DFT results

When CuGeP2 (I-42d) is calculated with LDA, the energy of formation is -0.07 eV per atom. We ran PBEsol on Y3PbC (Pm-3m) (remark: without LO-TO splitting) and found that its top optical phonon is 417 cm⁻¹. We ran r²SCAN on zinc-blende BP (F-43m) (-4.5% biaxial strain in the (111) plane) and found that its calculated band gap is 0.81 eV. Measurements on unstrained BP (F-43m) find a band gap of 2.1 eV. When hcp Zn is calculated with PBEsol, the resistivity at 300 K is 5.4 μΩ cm. Measurements on it find a resistivity of 6 μΩ cm (hexagonal, 298 K).